delafossite AgRhO₂ [R3̄m] by r²SCAN => calculated minimum vertical gap between the valence and conduction bands 1.11 eV
C15 ScAl2 [Fd-3m] by r²SCAN => E_form -0.53 eV per atom; vs experiment: formation enthalpy = -141.6 kJ/mol (reaction calorimetry)
Cr1 Mg1 O2 [C2/m], double counting: following, kelvin: 600 by PBEsol+DMFT at 600 K, paramagnetic => PM-phase electronic gap within DMFT 2.6 eV, largest long-lived local moment along one axis in paramagnetic DMFT 3.8 μB, maximum DMFT instantaneous local moment √⟨m_z²⟩ 3.91 μB
Lu3 P4 Y2 [R3̄m] by r²SCAN+rVV10 => theoretical density 6.62 g/cm^3, cohesive energy (E_coh) 5.67 eV per atom, DOS at the Fermi level 0.361 per eV per atom
iridarsenite (IrAs₂) by GGA-PBE => magnetization M 0.00 Bohr magnetons per atom
H6 I1 P1 Si1 [Cm] by r²SCAN+D4 => atomic volume 16.8 Å^3/atom
N8 Na4 Si5 [Pba2] by r²SCAN => E_form -1.03 eV per atom
Sr2ReO5 [C2/m] by r²SCAN (remark: the magnetic order is undecided) => maximum on-site magnetic moment 0.32 μB, volume magnetization μ_0M 0.00 T, magnitude of the spin polarization at the Fermi level 0.0 %, energy change from FM to the most stable non-FM ordering -2 meV per magnetic atom
As2 Ba1 Pt2 Sr1 [P6₃/mmc] by r²SCAN => E_form -1.14 eV per atom
Be8 K5 O12 Rb3 [Pm], compare: mixture by PBEsol against the same mixture => ΔE vs. competing-phase mixture (PBEsol) 9 meV per atom
FeVO4 [I41md], transition: Néel by r²SCAN fit to orders => paramagnetic Curie temperature θ_p by total-energy mapping of magnetic orders -654 K, spin-wave bandwidth from exchange constants fitted to magnetic orderings 46 meV, magnon speed from a fit to the energies of magnetic configurations 12.3 km/s
O6 Sm2 [R3̄c] by r²SCAN => theoretical density 6.62 g/cm^3, energy relative to competing phases 144 meV per atom
LiFeF4 [Pnc2] by r²SCAN+U => magnetization M 0.00 Bohr magnetons per atom
bismoclite (BiOCl) [P4/nmm] by GGA-PBE => atomic volume 20.8 Å^3/atom; vs experiment: volume = 18.59 Å³/atom (diffraction)
ZrVSi [I4/mmm] by GGA-PBE => shear modulus G 68 GPa, Young modulus 179 GPa
H3 Sc1 Te3 Y2 [P6̄2m] by GW (G₀W₀@r²SCAN) => calculated energy gap 2.16 eV
Li1 Lu1 O8 W2 [P2/c] by HSE => magnetization M 0.00 Bohr magnetons per atom
Ir1 Li1 O3 [C2/c] by r²SCAN => atomic volume 11.6 Å^3/atom
Sr2NbO3N [Cmcm] by r²SCAN+rVV10 => E_form -2.76 eV per atom
Ir1 Mn1 Ni1 [Imm2] by GGA-PBE => magnetization M 0.00 Bohr magnetons per atom
Ba1 S4 Sr1 [P4/nbm] by r²SCAN => magnetization M 0.00 Bohr magnetons per atom
Gd2 Ge2 H1 Mg1 [P4/mbm] by r²SCAN => magnetization M 0.00 Bohr magnetons per atom
As8 Fe10 Mn3 Sc3 [P4mm] by r²SCAN => atomic volume 15.1 Å^3/atom
Au1 O8 Rb1 S2 [P1̄] by HSE => atomic volume 15.9 Å^3/atom; vs experiment: volume = 14.54 Å³/atom (diffraction)